First-principles data

| Crystal | Symmetry | Method | Remark | Formation energy from the elements [eV per atom] | experiment |
|---|---|---|---|---|---|
| SnO2 | P6222 | PBE | - | -1.3 | SnO2 (rutile, P42/mnm): formation enthalpy = -138.8 kcal/mol |
| HfMoTiN3 | P3m1, no. 156 | PET-OMat-S (machine-learned potential) | - | -1.2 | - |
| InAlN2 | C2 | PET-OMat-S (machine-learned potential) | - | -0.5 | - |
| VTaGe4 | Pmc21, no. 26 | PBEsol | - | -0.2 | - |
| HfNiGe2 | Pmmn | PBE | - | -0.3 | - |
| Zr4TiC2N3 | I4/mmm, no. 139 | SevenNet-0 (machine-learned potential) | - | -1.4 | - |
| PbSi2C3 | P3m1, no. 156 | PBEsol | doubtful: it includes the strain energy of another functional's geometry | 0.5 | - |
| Lu2Gd2C7 | P21/c, no. 14 | PBE+U | - | -0.3 | - |
| Ni3Sb | P63/mmc, no. 194 | MACE-MPA-0 (machine-learned potential) | - | -0.1 | Ni3Sb (δ, Pmmn): formation enthalpy = -75.3 kJ/mol |
| zinc blende CdS | - | r2SCAN | - | -0.8 | formation enthalpy = -0.7651 eV/atom (powder, 298 K, oxide melt drop solution calorimetry) |
| AlBNAs | Pmm2, no. 25 | PBE+D3(BJ) | - | -0.1 | - |
| Nb3VO8 | C222, no. 21 | PBE | doubtful: it includes the strain energy of another functional's geometry | -2.4 | - |
| Au3Cu3Sn5Sb | P3m1, no. 156 | PBEsol | - | -0.1 | - |
| SnGe4Si | P3m1, no. 156 | r2SCAN | doubtful: it includes the strain energy of another functional's geometry | 0.1 | - |
| CuIn | Imma, no. 74 | PBEsol | - | 0.1 | - |
| ScGe2SbTe5 | P3m1, no. 156 | LDA | - | -0.4 | - |